First-principles data

| crystal | symmetry | lab value | functional | result |
|---|---|---|---|---|
| Nb6MoCo | I4/mmm | - | r²SCAN | spectral width of the indefinite-permittivity range 0.00 eV; average imaginary part of the interband relative permittivity (800–2500 nm) 61 |
| YMnB | P4/nmm | - | r²SCAN+rVV10 | site-resolved magnetic moment (Mn) 2.09 μB; site-resolved magnetic moment (B) -0.15 μB |
| YbMo6S8 | R-3 | - | r²SCAN | average imaginary part of the interband relative permittivity (800–2500 nm) 4.1 |
| Y2GaAlC | P4/mmm | - | r²SCAN | C11 201 GPa; C12 17.3 GPa; C13 59.8 GPa; C33 208 GPa; C44 85.0 GPa; C66 48.6 GPa |
| SrMg2Si2 | I4/mmm | - | r²SCAN | average imaginary part of the interband relative permittivity (800–2500 nm) 6.7 |
| Cu2Au8Sn | Cmmm | - | r²SCAN | interband imaginary permittivity ε″ at 0.5 eV 131; interband imaginary permittivity ε″ at 0.75 eV 76; interband imaginary permittivity ε″ at 1 eV 41; interband imaginary permittivity ε″ at 1.25 eV 23; interband imaginary permittivity ε″ at 1.5 eV 16; interband imaginary permittivity ε″ at 2 eV 12 |
| Mg2NiBr6 | C2/m | - | r²SCAN+U+rVV10 | conduction-band effective mass 5.40 m0 |
| C10H8BrN | P21/c | - | HSE | theoretical electronic band gap 3.0 eV |
| Mn2ZrNbO8 | Cmmm | - | r²SCAN+U | magnitude of the Zr quadrupole coupling constant 22.3 MHz; highest zero-field quadrupole resonance frequency of the Zr nuclei 6.08 MHz; Vzz at the Nb nucleus 7.34 ×10²¹ V/m²; electric field gradient asymmetry η at the niobium nucleus 0.55; magnitude of the Nb quadrupole coupling constant 56.8 MHz; highest zero-field quadrupole resonance frequency of the Nb nuclei 9.23 MHz |
| Cs2Mn(SO4)F3 | P21/c | volume = 17.89 Å³/atom (diffraction) | r²SCAN+U | V/N 18 Å^3/atom |
| KI2Br6 | C2/c | - | r²SCAN+rVV10 | Vzz at the K nucleus -0.70 ×10²¹ V/m²; electric field gradient asymmetry η at the potassium nucleus 0.42; magnitude of the K quadrupole coupling constant 1.02 MHz; highest zero-field quadrupole resonance frequency of the K nuclei 0.522 MHz; Vzz at the I nucleus 123 ×10²¹ V/m²; electric field gradient asymmetry η at the iodine nucleus 0.98 |
| La2Mg16In | R3m | - | r²SCAN | average QTAIM charge of La 1.14 e; average QTAIM charge of In -2.25 e |